First-principles data

formula, space group, measured, method, remark, result
monoclinic Bi7O5F11, C2, band gap = 4.05 eV (UV-vis diffuse reflectance), HSE06 hybrid DFT, -, calculated Eg (direct) 5.31 eV; calculated band gap with SOC 4.70 eV; calculated lowest direct bandgap including spin-orbit interaction 4.75 eV
rhombohedral ordered MgTe0.75Se0.25, R3m, -, HSE06 hybrid DFT, -, calculated Eg (direct) 2.84 eV; calculated band gap with SOC 2.55 eV; calculated lowest direct bandgap including spin-orbit interaction 2.55 eV
orthorhombic PaLiKTe3, Cmcm, -, HSE06 hybrid DFT, -, calculated Eg (direct) 2.36 eV
monoclinic Rb2Nd(NO3)5·4H2O, Cc, -, HSE06 hybrid DFT, 4f levels left out, calculated Eg (direct) 5.65 eV